formula	symmetry	system	functional	computed band gap [eV]	experiment
hexagonal BaBr2	No. 189	same cell size and shape as BaCl2	revPBE	3.69	-
cubic K2AgBiI6	No. 225	-	mBJ	1.30	-
cubic Sn	No. 221	initial symmetry R-3m	MS2	0.00	Sn (α, Fd-3m): band gap = 0.0 eV (300 K)
monoclinic ScTaSb2Cl2	No. 10	-	PBE+rVV10L	0.00	-
rhombohedral Zn3InAlO6	No. 160	-	HSE06+D3(BJ)	3.10	-
rhombohedral ordered PbSe0.5Te0.5	No. 166	-	PBE0	1.43	PbSe0.5Te0.5 (alloy, Fm-3m): band gap = 0.3 eV (300 K, optical gap)
monoclinic ordered WTiS3.5Se0.5	No. 6	-	HSEsol	0.00	-
orthorhombic LaPt	No. 63	-	r²SCAN+rVV10	0.00	band gap = 0 eV (a metal, no gap)
Ag5CuSn2	Pm	-	r²SCAN+SOC	0.00	-
monoclinic Al6P5As	No. 6	-	PBEsol	1.26	-
Y2GeSiO7	Cm	+2% uniaxial strain along [001], other dimensions held	HSE06@PBE	6.27	-
monoclinic Li2YBiS4	No. 12	-	revPBE	2.13	-
tetragonal SrPbTi2O6	No. 121	+4.5% biaxial (001) strain at constant perpendicular cell length	PBEsol	1.67	Pb0.5Sr0.5TiO3 (alloy): optical gap = 3.55 eV (film)
rhombohedral Cs2Ga2Br3F3	No. 160	-	LDA	2.65	-
Na4TeO5	P-1	-	PBE0@PBE	4.35	-
orthorhombic PbO	-	initial geometry with Pbcm symmetry	HSE06@PBE	2.98	band gap = 2.67 eV (orthorhombic, 300 K, indirect)